Computed values

| Compound | Space group | Case | Theory | Remark | Result | experiment |
|---|---|---|---|---|---|---|
| monoclinic SrC2N2Te2 | C2/c, monoclinic | - | GLLB-SC | - | average electron effective mass 1.11 m0 | - |
| SrAl2HfO6 | Imm2 | - | HSE06@PBE | - | calculated energy gap 5.88 eV | - |
| orthorhombic Ge2ScGa3S8 | C222, orthorhombic | - | GGA-PBEsol | - | DOS within ~0.4 eV of EF 0.227 states/eV per atom | - |
| trigonal TiZrHfO6 | P3m1, trigonal | - | CHGNet 0.3.0 (machine-learned potential) | without LO-TO splitting | highest Γ-point phonon frequency 625 cm⁻¹ | - |
| rhombohedral NiHgC2O6 | R-3, rhombohedral | - | PBE+U | - | formation energy from the elements -1.50 eV/atom | - |
| Bi3SbTe6 | R3m | -2% biaxial strain in the (0001) plane | DFT-LDA | - | strain energy 5.991 meV atom⁻¹; average in-plane normal stress (+ tensile, − compressive) -1.507 GPa | - |
| orthorhombic TaFeS4 | Cmmm, orthorhombic | +0.5% equibiaxial strain in (001) | GGA-PBE | - | DOS within ~0.4 eV of EF 0.637 states/eV per atom; maximum spin magnetic moment on a single atom 1.372 μ_B; strain energy 0.397 meV atom⁻¹; average in-plane normal stress (+ tensile, − compressive) 0.770 GPa | - |
| cubic PdSe2 | Pa-3, cubic | - | DFT-LDA | - | bulk modulus 107 GPa | - |
| monoclinic Ni7CoGe4Si4 | Pm, monoclinic | +1% equibiaxial strain in (010) | DFT-LDA | - | DOS within ~0.4 eV of EF 0.317 states/eV per atom | - |
| cinnabar-type HgSe | P3221 | - | PBE+D3(BJ) | - | lowest zone-center optical phonon frequency (negative if imaginary) 28.31 cm⁻¹ | - |
| orthorhombic Hf2BiKO6 | Amm2, orthorhombic | - | GGA-PBE | - | formation energy from the elements -2.71 eV/atom | - |
| GeSi3 | P3m1 | -1.6% uniaxial strain along [0001] | PBE0@PBE | - | calculated energy gap 1.50 eV | - |
| cubic Heusler GaMnNi2 | - | - | GGA-PBE | without LO-TO splitting | highest Γ-point phonon frequency 246 cm⁻¹ | - |
| orthorhombic MoIrO4 | Cmmm, orthorhombic | - | GGA-PBE | not the ground state | largest O–ligand distance in the first coordination shell 2.031 Å | - |
| CuAu-ordered GaAs0.5P0.5 | P-4m2, tetragonal | - | PET-OMat-S+D3(BJ) (machine-learned potential) | - | volume 21.5 Å³/atom | - |
| orthorhombic Fe3BiO6 | Cmcm, orthorhombic | - | r²SCAN | - | net magnetic moment μ 0.50 μ_B/atom | - |
| trigonal ordered In0.5Ga0.5N | P3m1, trigonal | +0.5% equibiaxial strain in (10-10) | PET-MAD-S 1.6 (machine-learned potential) | without LO-TO splitting | highest Γ-point phonon frequency 653 cm⁻¹ | - |
| LaPbAlSnO6 | F-43m | - | MACE-MPA-0 (machine-learned potential) | - | volume 12.5 Å³/atom | - |
| tetragonal NiTiSi2 | P4/mmm, tetragonal | uniaxial strain ∥ [001]: +3% | GGA-PBEsol | - | volume 12.6 Å³/atom | - |
| trigonal ordered Mg0.5Hg0.5S0.75Se0.25 | P3m1, trigonal | - | GGA-PBEsol | - | formation energy from the elements -0.77 eV/atom | - |
| orthorhombic In4SbBi3 | Pmma, orthorhombic | Pmma-type order, 50% pairs of dissimilar atoms | GGA-PBE | - | energy difference ΔE with respect to the I4mm ordered configuration -0.343 meV atom⁻¹ | - |
| trigonal Mg3P2 | P-3m1, trigonal | - | GGA-PBE | - | volume 20.2 Å³/atom | Mg3P2 (Pn-3m): volume 20.75 Å³/atom (diffraction) |
| tetragonal ordered Sn0.5Ge0.5Se2 | I-4, tetragonal | biaxially strained by +1.5% in the (001) plane, cell otherwise fixed | GGA-PBE | without LO-TO splitting | highest Γ-point phonon frequency 267 cm⁻¹ | - |
| monoclinic WO3 | P21/c, monoclinic | sheared by +1.8% between the [100] and [010] axes | GGA-PBE | doubtful: the cell may not be fully relaxed | average electron effective mass 0.39 m0 | unstrained WO3 (P21/c): electron mass 0.9 m_e (298 K, approximate value) |
| cubic spinel Ga2ZnO4 | - | - | PBEsol+D3 | - | VRH Poisson's ratio 0.317; aggregate compressional wave velocity VP 7.017 km s⁻¹; vt (polycrystal) 3.630 km s⁻¹; Debye temperature (elastic) 554.9 K | - |
| trigonal AlGa2Sb3 | P3m1, trigonal | -1% equibiaxial strain in (10-10) | HSEsol | - | calculated smallest direct gap 0.736 eV | - |
| spinel GeFe2O4 | - | uniaxial strain ∥ [111]: -0.8% | GGA-PBE | - | DOS within ~0.4 eV of EF 0.486 states/eV per atom; spin polarisation near the Fermi level -98.95 %; maximum spin magnetic moment on a single atom 3.583 μ_B; strain energy 0.257 meV atom⁻¹; stress along the uniaxial loading direction (positive for tension) -0.885 GPa | unstrained GeFe2O4 (Fd-3m): ordered moment 4.05 μB (for Fe, 1.8 K, neutron powder diffraction) |
| W3Se5S | - | 2D form | GGA-PBE | - | calculated energy gap 1.60 eV | - |
| rhombohedral Al2Ru4NbTi | R-3m, rhombohedral | - | GGA-PBE | - | calculated energy gap 0.00 eV | - |
| alpha-Si3N4 | - | uniaxial strain ∥ [1-100]: -3% | HSE06@PBE | - | calculated smallest direct gap 6.310 eV | unstrained Si3N4 (P31c): optical gap 5.6 eV (powder, diffuse reflectance edge) |
| CaGa6 | Pm-3m | - | r²SCAN | - | formation energy from the elements 0.14 eV/atom | - |
| BiSbTe3 | - | 2D form, both in-plane lattice constants changed by +3% | WC | - | EA 4.66 eV | - |